DFT results

In experiments on unstrained AlTaO4 (Pbcn), the volume is 10.06 Å³/atom (diffraction). PET-MAD-S 1.6 (machine-learned potential) gives AlTaO4 (Pbcn) (-1% biaxial strain in the (010) plane) a volume of 10 Å³/atom.

GFN1-xTB (tight binding) predicts that CuPt-ordered Ga0.5Al0.5As (ε_biax = +3.6% in the (0001) plane) has a volume of 24 Å³/atom.

MACE-MPA-0 (machine-learned potential) gives ordered In0.6Al0.4As0.4Sb0.6 (Imm2, #44) (ε_biax = -0.75% in the (001) plane) a volume of 30 Å³/atom.

PET-OMat-S (machine-learned potential) predicts that YScInN3 (P3m1, #156) has a volume of 13 Å³/atom.

SevenNet-l3i5 (machine-learned potential) predicts that HfZrO4 (P21/c) has a volume of 13 Å³/atom.

PBEsol gives Mg3S2Se (P3m1, #156) a volume of 24 Å³/atom.

r2SCAN gives CdSnO2 (P4/nmm, #129) a volume of 20 Å³/atom.

MACE-MPA-0 (machine-learned potential) gives YAlBN3 (P3m1, #156) a volume of 11 Å³/atom.

PBEsol gives Hg2PF (R3m, #160) (pressure: 3 GPa) a volume of 18 Å³/atom.

PBE predicts that wurtzite GaSb (P63mc) has a volume of 30 Å³/atom.

PBE gives TaNbC2 (P-6m2) a volume of 11 Å³/atom.

PBE predicts that In3AsSb2 (I-4m2) has a volume of 34 Å³/atom.